fluorite CdF2 in Fm-3m (on the lattice of CaF2) was studied in WC, where its mean electron mass equals 0.37 m_e. In experiments on unstrained CdF2 (Fm-3m), the electron mass is 0.4 m_e.

ordered Ga$_{0.5}$In$_{0.5}$P in P$\bar{4}$m2 was studied in PBEsol, where its volume equals 22.7 Å³/atom.

Within SCAN, SiGe in P-3m1 (+2% biaxial strain in the (0001) plane) is found to have an energy relative to the unstrained cell of 11.36 meV/atom and a mean in-plane stress, positive in tension of 4.069 GPa.

MgO in Fm$\bar{3}$m was studied in PBEsol, where its lattice constant a equals 4.215 Å, its density equals 3.576 g/cm³, its mean distance to the nearest neighbour equals 2.107 Å and its mean distance from Mg to its 6 nearest neighbours equals 2.107 Å. Measurements on it find a = 4.212 Å (rocksalt, quoted experiment) and a density of 3.58 g/cm³ (Irtran 5).

Within PET-OMat-S (machine-learned potential), AlInScN$_3$ in P3m1 (+2% uniaxial strain parallel to [0001]) (remark: without LO-TO splitting) is found to have a top optical phonon of 632 cm-1.

Within HSE06@PBE, hexagonal diamond Si (+0.75% [1$\bar{1}$00]/[11$\bar{2}$0] shear strain) is found to have a calculated smallest direct gap of 1.655 eV. Experimentally, unstrained Si (diamond, Fd-3m) has a smallest direct gap of 3.35 eV (0 K, at zone centre).

Within PBEsol, Ta in Im$\bar{3}$m (+1% equibiaxial strain in (001), other strain components zero) is found to have a resistivity from phonons at 300 K (in the basal plane) of 13.62 μΩ cm, a resistivity from phonons at 300 K (along c) of 13.34 μΩ cm, an electron-phonon coupling constant λ of 0.974 and an electrons' mean free path at 300 K of 3.479 nm. In experiments on unstrained Ta (Im-3m), the electron–phonon coupling constant is 0.69 (empirical, from tunnelling or Tc measurements). In experiments on unstrained Ta (bcc, Im-3m), the resistivity is 12.5 μΩ cm (298 K) and the resistivity is 12.45 μΩ cm (298 K).

GaYScN$_3$ in P3m1 was studied in PBE, where its volume equals 11.9 Å³/atom.

Within PET-OMAD-S (machine-learned potential), AlB$_3$As$_4$ in P$\bar{4}$3m is found to have a bulk modulus of 108 GPa.

Within PBE, RhCu in P4/mmm is found to have a density of states within about 0.4 eV of the Fermi level of 1.510 states/eV per atom and an energy of mixing from Rh and Cu in the Fm-3m structure of 141.7 meV/atom.

PbSb2O6 in P-31m (at 12 GPa) was studied in PBEsol (remark: without LO-TO splitting), where its top optical phonon equals 687 cm-1.

ScAlN2 in R-3m (+0.8% biaxial strain in the (0001) plane) was studied in PET-OMAD-S+D3(BJ) (machine-learned potential), where its mean lattice thermal conductivity at 300 K equals 25.71 W/(m K), its lattice thermal conductivity across the c axis at 300 K equals 25.92 W/(m K), its lattice thermal conductivity along the c axis at 300 K equals 25.28 W/(m K) and its mean lattice thermal conductivity at 300 K with a single isotope of each element equals 25.71 W/(m K).